DFT results

Q: What does r2SCAN give for the (10-2) CaO6Sr2Te surface (P21/c, monoclinic)?
A: The surface energy γ is 1.31 J/m^2.

Q: What does r2SCAN+rVV10 give for BaTi3SbAs3 (Fmmm)?
A: The mean atomic volume is 21.7 A^3/atom.

Q: What does r2SCAN+rVV10 give for BaHfSe3 (Cmcm)?
A: The formation energy is -1.91 eV per atom.

Task: estimate the r2SCAN result for C3Nb2Zr2 (C2/m, monoclinic).
Answer: ρ_calc 6.95 g cm⁻³, E_compound − E_competing phases -7 meV atom⁻¹, cohesive energy 7.56 eV per atom and N(E_F) 0.30 per eV per atom

Task: estimate the r2SCAN result for AgRh5Sn2 (Pbam, orthorhombic).
Answer: calculated band gap 0.00 eV

Q: What does r2SCAN give for TiTa2Au (P4/nmm)?
A: The ρ_calc is 14.45 g cm⁻³, the E_compound − E_competing phases is 27 meV atom⁻¹, the cohesive energy is 6.22 eV per atom and the N(E_F) is 1.05 per eV per atom.

Q: What does r2SCAN give for the (170) La3Si surface (Cmcm, orthorhombic)?
A: The surface energy γ is 0.85 J/m^2.

Q: What does r2SCAN give for Mg4O10Ti3 (C2, monoclinic)?
A: The ρ_calc is 3.56 g cm⁻³, the E_compound − E_competing phases is 40 meV atom⁻¹ and the cohesive energy is 6.07 eV per atom.

Q: What does r2SCAN give for the (011) NiScSi2Ti surface (Pmmn, orthorhombic) (spin polarisation off)?
A: The surface energy γ is 1.76 J/m^2.

Task: estimate the HSE06, as a correction to r2SCAN result for the (-112) surface of Y2HfO5 (P-1) (against: GaAs).
Answer: ionisation energy calculated with HSE06 7.04 eV and depth of the HSE06 conduction band minimum below the vacuum level 1.34 eV

Q: What does r2SCAN give for Y2ThSiON4 (I4/mcm)?
A: The G is 127 GPa and the Young's modulus is 314 GPa.

Task: estimate the r2SCAN, against HSE06's band edges result for interstitial H in Cu2BeSiTe4 (Pc).
Answer: donor ionization energy 0.97 eV, deepest defect energy level (above the VBM or below the CBM, whichever is closer) 0.35 eV, acceptor ionization energy ΔE_A from the valence band edge 0.35 eV and formation energy of interstitial H⁺ with the Fermi level at the valence band maximum 1.46 eV

Task: estimate the r2SCAN+rVV10 result for S4SrZn3 (I-42m, tetragonal).
Answer: G 19 GPa and Young's modulus 51.1 GPa

Experiment gives KS2Tb (R-3m) a volume of 25.94 Å³/atom (295 K, diffraction).
Task: estimate the r2SCAN result for KS2Tb (R-3m, rhombohedral).
Answer: mean atomic volume 26.1 A^3/atom

Q: What does r2SCAN give for the (100) B2Pd5 surface (C2/c, monoclinic)?
A: The surface energy γ is 1.58 J/m^2.

Task: estimate the a learned potential, on slabs that it relaxed and DFT didn't result for tin monoxide (P213, cubic).
Answer: average surface energy of the equilibrium crystal shape from slabs relaxed with a machine-learned potential rather than DFT 0.58 J/m^2, area fraction of the dominant facet family in the Wulff shape (MLIP-relaxed slabs, no DFT relaxation) 36 %, flatness of the Wulff polyhedron based on surface slabs relaxed only with a machine-learned force field 1, elongation of the Wulff polyhedron based on surface slabs relaxed by a machine-learned force field instead of DFT 1 and ECS sphericity from MLFF-relaxed slabs without DFT relaxation 0.97

Q: What does r2SCAN+rVV10 give for the (001) surface of LiAlS2 (P-4m2) (remark: may be polar)?
A: The surface energy γ is 1.56 J/m^2.

Task: estimate the r2SCAN+rVV10 result for HfN6Re2 (Pbcn, orthorhombic).
Answer: net spin moment 0.00 μ_B/atom

Q: What does r2SCAN give for KP4Pa2Sc (R-3m, rhombohedral)?
A: The bulk modulus B is 70 GPa.

Q: What does r2SCAN+rVV10 give for Hf6Ge7Se7 (Amm2)?
A: The net spin moment is 0.00 μ_B/atom.

Task: estimate the r2SCAN result for Co4Fe3Si (Im-3m, cubic).
Answer: bulk modulus B 209 GPa

Q: What does r2SCAN+rVV10 give for KAuTe (P63/mmc)?
A: The net spin moment is 0.00 μ_B/atom.

Task: estimate the r2SCAN result for H in an interstitial position in GaSc2Si2 (P4/mbm, tetragonal).
Answer: E_b of one added H atom -0.56 eV, relaxation volume Ω_rel of an interstitial hydrogen atom 2.9 Å³ and ΔM_tot of the cell on adding one H atom 0.00 Bohr magnetons

Task: estimate the r2SCAN result for Be2Mo (P63/mmc, hexagonal).
Answer: lowest energy change on exchanging the positions of two dissimilar atoms 4.29 eV